Experimentally, PtS2 (P-3m1) has a volume of 18.26 Å³/atom (diffraction). We ran HSE06+D3 on 1T-platinum(IV) sulfide and found that its average volume per atom is 17 Å^3/atom.
When CdS (P63mc) is measured, the refractive index is 2.48 (hexagonal, 6mm, at 630 nm, uniaxial) and the size of the birefringence is 0.014 (single crystal, at 550 nm). When hexagonal cadmium sulphide is calculated with HSE06+D3 (remark: of the electrons alone, at long wavelengths), the refr. index is 2.26 and the birefringence Δn is 0.0168.